DFT results

1. Au3Cd [I4/mmm], +2% uniaxial strain along [110]: PET-OMat-S (machine-learned potential) volume 19 Å³/atom; vs measured: unstrained Au3Cd (P4/mmm): volume = 17.46 Å³/atom (diffraction)
2. InAgO [Cmme, no. 67]: PBEsol+D3 density of states within about 0.2 eV of the Fermi level 0.105 states/eV per atom
3. Hf2FePb [Cmcm]: HSE06 (remark: doubtful: it includes the strain energy of another functional's geometry) formation energy 0.0 eV/atom
4. MgV₅O₁₂ [C2, no. 5], -1% uniaxial deformation along [100]: r2SCAN+rVV10 (remark: doubtful: the result may owe much to the strain of another method's geometry) calculated band gap 0.4 eV